Simulation summary

Q: What does MACE-MPA-0 (machine-learned potential) give for Cu10AlCo (space group P-62m) (remark: without LO-TO splitting)?
A: The highest-frequency Γ mode without LO–TO splitting is 284 cm-1.

Q: What does GGA-PBEsol give for InCdTiCl6 (space group No. 149) (remark: without LO-TO splitting)?
A: The highest-frequency Γ mode without LO–TO splitting is 295 cm-1.

Task: estimate the PET-OMat-S (machine-learned potential) result for Ru3Co2Al5 (space group R-3m) (remark: without LO-TO splitting).
Answer: highest-frequency Γ mode without LO–TO splitting 346 cm-1

Q: What does r²SCAN give for BaCd2P2 (space group No. 164) (-3% biaxial strain in the (11-20) plane) (remark: without LO-TO splitting)?
A: The highest-frequency Γ mode without LO–TO splitting is 277 cm-1.
Experiment gives unstrained BaCd2P2 (P-3m1) a highest zone-centre phonon of 262 cm⁻¹ (powder, Raman).

Task: estimate the PET-OMat-S (machine-learned potential) result for Mg8S5Se2Te (space group No. 156) (remark: without LO-TO splitting).
Answer: highest-frequency Γ mode without LO–TO splitting 378 cm-1

Task: estimate the rVV10 result for C24H15BiF6O8S8 (space group No. 2) (remark: without LO-TO splitting).
Answer: highest-frequency Γ mode without LO–TO splitting 3134 cm-1

Task: estimate the PET-OMat-S (machine-learned potential) result for Ti3Ag2 (space group No. 139) (remark: without LO-TO splitting).
Answer: highest-frequency Γ mode without LO–TO splitting 268 cm-1

Q: What does PET-MAD-S 1.6 (machine-learned potential) give for SrCdW2O8 (space group No. 82) (remark: without LO-TO splitting)?
A: The highest-frequency Γ mode without LO–TO splitting is 949 cm-1.

Q: What does GGA-PBEsol give for In5AlP3Sb3 (space group No. 156) (remark: without LO-TO splitting)?
A: The highest-frequency Γ mode without LO–TO splitting is 414 cm-1.

Task: estimate the PET-OMat-S (machine-learned potential) result for Ta3W2Ru (space group No. 65) (remark: without LO-TO splitting).
Answer: highest-frequency Γ mode without LO–TO splitting 202 cm-1

Task: estimate the EAM (force field) result for Ti3Co4Cu (space group No. 166) (remark: without LO-TO splitting).
Answer: highest-frequency Γ mode without LO–TO splitting 287 cm-1

Task: estimate the PET-OMat-S (machine-learned potential) result for HfTa2Co3Zn6 (space group Cmm2) (remark: without LO-TO splitting).
Answer: highest-frequency Γ mode without LO–TO splitting 209 cm-1

Task: estimate the GGA-PBEsol result for dibarium ferrite (space group No. 123) (remark: not the ground state; doubtful; without LO-TO splitting).
Answer: highest-frequency Γ mode without LO–TO splitting 518 cm-1

Task: estimate the r²SCAN result for rock-salt ScN (space group Fm-3m) (-0.5% biaxial strain in the (001) plane) (remark: without LO-TO splitting).
Answer: highest-frequency Γ mode without LO–TO splitting 320 cm-1
In experiments on ScN (Fm-3m), the highest zone-centre phonon is 340.7 cm⁻¹ (film, spectroscopic ellipsometry).

Q: What does PET-MAD-S 1.6 (machine-learned potential) give for Rb2NaBi (space group No. 194) (remark: without LO-TO splitting)?
A: The highest-frequency Γ mode without LO–TO splitting is 134 cm-1.

Task: estimate the PET-OMat-S (machine-learned potential) result for PbCd4Se2Te3 (space group I-4m2) (remark: without LO-TO splitting).
Answer: highest-frequency Γ mode without LO–TO splitting 165 cm-1

Q: What does PET-OMat-S (machine-learned potential) give for CuCN2 (space group P63/mmc) (remark: without LO-TO splitting)?
A: The highest-frequency Γ mode without LO–TO splitting is 1935 cm-1.

Q: What does rVV10 give for TaI3Br (space group No. 12) (remark: without LO-TO splitting)?
A: The highest-frequency Γ mode without LO–TO splitting is 224 cm-1.

Task: estimate the DFT-LDA result for Ba2Sc2Sn2O (space group I4/mmm) (remark: without LO-TO splitting).
Answer: highest-frequency Γ mode without LO–TO splitting 320 cm-1

Task: estimate the SevenNet-l3i5 (machine-learned potential) result for Mo3Co3Ni2 (space group No. 25) (remark: without LO-TO splitting).
Answer: highest-frequency Γ mode without LO–TO splitting 324 cm-1

Task: estimate the HSE result for MgGa6Al (space group No. 123) (remark: without LO-TO splitting).
Answer: highest-frequency Γ mode without LO–TO splitting 227 cm-1

Task: estimate the Stillinger-Weber (force field) result for Cd4SeSTe2 (space group No. 39) (remark: without LO-TO splitting).
Answer: highest-frequency Γ mode without LO–TO splitting 340 cm-1

Task: estimate the GGA-PBEsol result for In2Bi (space group No. 225) (remark: doubtful: differences from other cells or methods may come from unequal k-meshes, smearings or other settings; without LO-TO splitting).
Answer: highest-frequency Γ mode without LO–TO splitting 91 cm-1

Task: estimate the r²SCAN result for CdO (space group Fm-3m) (+1.5% uniaxial strain along [001]) (remark: without LO-TO splitting).
Answer: highest-frequency Γ mode without LO–TO splitting 283 cm-1
In experiments on unstrained CdO (rocksalt, Fm-3m), the highest zone-centre phonon is 262 cm⁻¹ (infrared measurements).

Q: What does MACE-MPA-0 (machine-learned potential) give for Ti5Nb (space group P6/mmm) (remark: without LO-TO splitting)?
A: The highest-frequency Γ mode without LO–TO splitting is 212 cm-1.

Task: estimate the SevenNet-0 (machine-learned potential) result for InAuSb (space group No. 216) (remark: without LO-TO splitting).
Answer: highest-frequency Γ mode without LO–TO splitting 82 cm-1

Task: estimate the EAM (force field) result for Ni4Ag3 (space group No. 139) (remark: without LO-TO splitting).
Answer: highest-frequency Γ mode without LO–TO splitting 244 cm-1

Task: estimate the GGA-PBEsol result for Y2PdMn3In4 (space group No. 115) (remark: without LO-TO splitting).
Answer: highest-frequency Γ mode without LO–TO splitting 259 cm-1

Task: estimate the SevenNet-0 (machine-learned potential) result for Cd6InSb (space group No. 139) (remark: without LO-TO splitting).
Answer: highest-frequency Γ mode without LO–TO splitting 119 cm-1

Task: estimate the rev-vdW-DF2 result for Pd3Se2 (space group R32) (remark: without LO-TO splitting).
Answer: highest-frequency Γ mode without LO–TO splitting 216 cm-1

Q: What does PET-OMat-S (machine-learned potential) give for Mg2ScPd3 (space group No. 123) (remark: without LO-TO splitting)?
A: The highest-frequency Γ mode without LO–TO splitting is 289 cm-1.

Task: estimate the GGA-PBEsol result for CdMg3Zn4Se8 (space group No. 156) (remark: without LO-TO splitting).
Answer: highest-frequency Γ mode without LO–TO splitting 333 cm-1